{"formula": "RhFe3Hf4", "sg": "Pmmm, orthorhombic", "xc": "PBEsol", "net magnetic moment [μB/atom]": 0.10}
{"formula": "Pt5Co6Ti", "sg": "Cmmm, orthorhombic", "xc": "AM05", "net magnetic moment [μB/atom]": 0.84}
{"formula": "RuPtPdCu", "sg": "F-43m", "xc": "PBEsol", "net magnetic moment [μB/atom]": 0.48}
{"formula": "Ni4Pt2Pd", "sg": "C2/m, monoclinic", "xc": "PBEsol", "net magnetic moment [μB/atom]": 0.50}
{"formula": "Cu6Pd2Cr", "sg": "C2/m, monoclinic", "xc": "r2SCAN", "net magnetic moment [μB/atom]": 0.41}
{"formula": "MoTiZrO6", "sg": "Cm, monoclinic", "xc": "HSE06", "net magnetic moment [μB/atom]": 0.22}
{"formula": "Au2NiPd3", "sg": "P4/mmm, tetragonal", "case": "ferromagnetic", "xc": "BLYP", "net magnetic moment [μB/atom]": 0.22}
{"formula": "TiGaInScO6", "sg": "R3, rhombohedral", "case": "cell parameters taken from ScInGaCrO6", "xc": "PBEsol", "net magnetic moment [μB/atom]": 0.08}
{"formula": "Ni7Mo", "sg": "Fm-3m, cubic", "xc": "r2SCAN", "net magnetic moment [μB/atom]": 0.28}
{"formula": "C2H8CoN2O4Te2", "sg": "P21/c, monoclinic", "case": "at 8 GPa", "xc": "r²SCAN+rVV10", "net magnetic moment [μB/atom]": 0.16}
{"formula": "Sc3Cu4", "sg": "I4/mmm", "case": "+1.6% biaxial strain in the (001) plane, other dimensions held", "xc": "r²SCAN+rVV10", "net magnetic moment [μB/atom]": 0.14}
{"formula": "C14H10Cl4FeO2S7", "sg": "P-1, triclinic", "xc": "r²SCAN+rVV10", "net magnetic moment [μB/atom]": 0.13}
{"formula": "YbFe2Ge2", "sg": "I4/mmm", "case": "spins alternating (001) planes", "xc": "BLYP", "remark": "4f moments left out", "net magnetic moment [μB/atom]": 0.00}
{"formula": "H4CuO2Cl2", "sg": "Pmna, orthorhombic", "case": "at 2.5 GPa", "xc": "HSE06+D3(BJ)", "net magnetic moment [μB/atom]": 0.11}
{"formula": "γ-Ni2SiO4", "case": "-1.5% [111] uniaxial strain, lateral dimensions fixed", "xc": "mBJ", "net magnetic moment [μB/atom]": 0.57}
{"formula": "Pu2Pt2Sn", "sg": "P4/mbm", "xc": "r²SCAN-L", "net magnetic moment [μB/atom]": 2.00}
{"formula": "RuCs3O4", "sg": "I4/mmm, tetragonal", "xc": "r2SCAN", "net magnetic moment [μB/atom]": 0.12}
{"formula": "Rh3Co2Ru3", "sg": "Pmm2, orthorhombic", "case": "at 5 GPa", "xc": "PBEsol", "net magnetic moment [μB/atom]": 0.24}
{"formula": "Mn3CoFe2", "sg": "P2/m, monoclinic", "xc": "PBEsol+SOC", "net magnetic moment [μB/atom]": 0.00}
{"formula": "USbTe", "sg": "I4/mmm, tetragonal", "xc": "PBEsol", "net magnetic moment [μB/atom]": 0.80, "experiment": "USbTe (P4/nmm): saturation moment per atom = 0.6433 μB (2 K, vibrating-sample magnetometry)"}
{"formula": "Al3Au8CoTi4", "sg": "P4/mmm, tetragonal", "case": "at 8 GPa", "xc": "PBEsol", "net magnetic moment [μB/atom]": 0.24}
{"formula": "Fe2Si", "sg": "P-3m1, trigonal", "case": "ferromagnetic", "xc": "OFR2", "net magnetic moment [μB/atom]": 0.67}
{"formula": "Cr2KF7", "sg": "Cmmm, orthorhombic", "xc": "HSE06", "remark": "not the ground state", "net magnetic moment [μB/atom]": 0.60}
{"formula": "Co8Hf", "sg": "I4/mmm, tetragonal", "case": "ferromagnetic", "xc": "PBEsol", "net magnetic moment [μB/atom]": 1.19}